First-principles data

triclinic HfSn₂GeO₈ (P-1, No. 2) by HSE06@PBE => calculated band gap Eg 3.89 eV
orthorhombic TiPdSi₂(010) slab (Pmc2₁, No. 26), d_slab = 4.8 Å by r2SCAN => calculated band gap Eg 0.26 eV
Si₄H, nanosheet, outermost H replaced by Br by r2SCAN => calculated band gap Eg 1.02 eV
Hf₄Se₃STe₄, nanosheet by HSE06 (remark: doubtful: the step to a band edge, which was taken from another method's bands, may not hold here) => calculated band gap Eg 0.26 eV
monoclinic silicon (C2/m, No. 12) by rSCAN => calculated band gap Eg 0.35 eV; vs lab value: Si (cubic, Fd-3m): band gap = 1.11 eV
tetragonal Sc₂CN (P4/mmm, No. 123) by LDA => calculated band gap Eg 0.00 eV
ZrSSe, nanosheet by PBEsol => calculated band gap Eg 0.53 eV
NbW₃Te₄Se₄, nanosheet by PBEsol => calculated band gap Eg 0.00 eV
ScGaN2 (R-3m) by PBE => calculated band gap Eg 1.44 eV
Ir3Ni2 (C2/m), (100) surface, 11.3 Å film by LDA => calculated band gap Eg 0.00 eV
trigonal PbZnSSe(11-20) slab (P3m1, No. 156), d_slab = 5.9 Å by HSE06 (remark: doubtful: the cells may differ in a second way, such as a distortion that only some of them made, so their differences needn't come from the stated change) => calculated band gap Eg 2.37 eV
wurtzite cadmium selenide(10-10) slab, d_slab = 3.7 Å by rSCAN => calculated band gap Eg 2.10 eV; vs lab value: bulk CdSe (P63mc): band gap = 1.74 eV (300 K)
rhombohedral lead bromide (R-3m, No. 166), nanosheet, N = 3 layers by PBE => calculated band gap Eg 2.60 eV; vs lab value: bulk PbBr2 (Pnma): band gap = 4.1 eV (8 K, two-photon excitation spectroscopy)
HfTiZr2O8 (P1) by PBEsol0 => calculated band gap Eg 5.56 eV
tetragonal Ca₄ZnO₅(110) slab (I4/m, No. 87), d_slab = 21.1 Å by HSE06@PBE => calculated band gap Eg 3.69 eV
tetragonal Ti₂SnSiO₈ (I-4m2, No. 119) by PBE+U+D3(BJ)-ATM => calculated band gap Eg 2.48 eV